{"formula": "KLiFe2Si4O12", "sg": "C2/m", "xc": "r2SCAN+U", "volume [Å^3/atom]": 11.7}
{"formula": "Ac4SbAs2N", "sg": "I-42d", "xc": "r2SCAN", "volume [Å^3/atom]": 31.9}
{"formula": "TiGe2", "sg": "Cmcm", "xc": "PBEsol", "volume [Å^3/atom]": 15.7, "experimental value": "TiGe2 (Fddd): volume 15.97 Å³/atom (diffraction)"}
{"formula": "Na6SeS5", "sg": "P-62m", "xc": "r2SCAN+rVV10", "volume [Å^3/atom]": 21.9}
{"formula": "HoNi6Pt24Pb", "sg": "P4/mmm", "xc": "r2SCAN", "volume [Å^3/atom]": 15.0}
{"formula": "TiRu2Al2", "sg": "I4/mmm", "xc": "r2SCAN", "volume [Å^3/atom]": 14.0}
{"formula": "Sc3Hf11C13", "sg": "P2/m", "xc": "r2SCAN", "volume [Å^3/atom]": 13.2}
{"formula": "Ge2S3F", "sg": "R3", "xc": "r2SCAN+rVV10", "volume [Å^3/atom]": 21.3}
{"formula": "Ta4BeSi3As4", "sg": "Pm", "xc": "r2SCAN", "volume [Å^3/atom]": 15.7}
{"formula": "HfCoRuGa", "sg": "F-43m", "xc": "r2SCAN", "volume [Å^3/atom]": 14.2}
{"formula": "Ga2GeTe", "sg": "I-42d", "xc": "r2SCAN+rVV10", "volume [Å^3/atom]": 26.1}
{"formula": "SnMoO4F2", "sg": "P2_1/m", "xc": "r2SCAN+rVV10", "volume [Å^3/atom]": 12.2}
{"formula": "1T-PtS2", "sg": "P-3m1", "xc": "optB86b-vdW", "volume [Å^3/atom]": 18.3, "experimental value": "volume 18.26 Å³/atom (diffraction)"}
{"formula": "KZn(NH2)2F", "sg": "C2/c", "xc": "HSE06", "volume [Å^3/atom]": 14.1}
{"formula": "Ti2GaN", "sg": "Cmcm", "xc": "revTPSS", "volume [Å^3/atom]": 12.5}
{"formula": "Li3Ba3YSc2O9", "sg": "C222_1", "xc": "r2SCAN+rVV10", "volume [Å^3/atom]": 13.4}
{"formula": "CaScS2", "sg": "R-3m", "xc": "r2SCAN", "volume [Å^3/atom]": 19.9}
{"formula": "lanthanum(III) tungstate", "sg": "C2/c", "xc": "r2SCAN", "volume [Å^3/atom]": 15.2}
{"formula": "CaLaAsTe", "sg": "P4_2/mmc", "xc": "r2SCAN+rVV10", "volume [Å^3/atom]": 30.7}
{"formula": "Fe12O13", "sg": "P1", "xc": "r2SCAN+U+rVV10", "volume [Å^3/atom]": 10.4}
{"formula": "HfSn2", "sg": "P6_222", "xc": "HSE06", "volume [Å^3/atom]": 22.2}
{"formula": "Ni43Au14Al2", "sg": "P-3", "xc": "r2SCAN", "volume [Å^3/atom]": 12.4}
{"formula": "zinc titanium nitride", "sg": "P2_1", "xc": "r2SCAN+rVV10", "volume [Å^3/atom]": 11.9}
{"formula": "Cu3HfTa6O19", "sg": "P6_3/m", "xc": "r2SCAN", "volume [Å^3/atom]": 11.9}